First-principles data

Within DFT-r2SCAN, Ti3Ge (Cmcm) is found to have a computed band gap of 0.0 eV.
α-Sr2VO4 (I4/mmm) was studied in r²SCAN+U, where its computed band gap equals 0.8 eV. In the lab, Sr2VO4 (I4/mmm) shows a band gap of 0.2 eV (film, optical conductivity).
Within DFT-HSE06, OsAs2Se (P1) is found to have a computed band gap of 0.8 eV.
Within DFT-HSE06, Sc5AlN6 (C2/m) is found to have a computed band gap of 1.3 eV.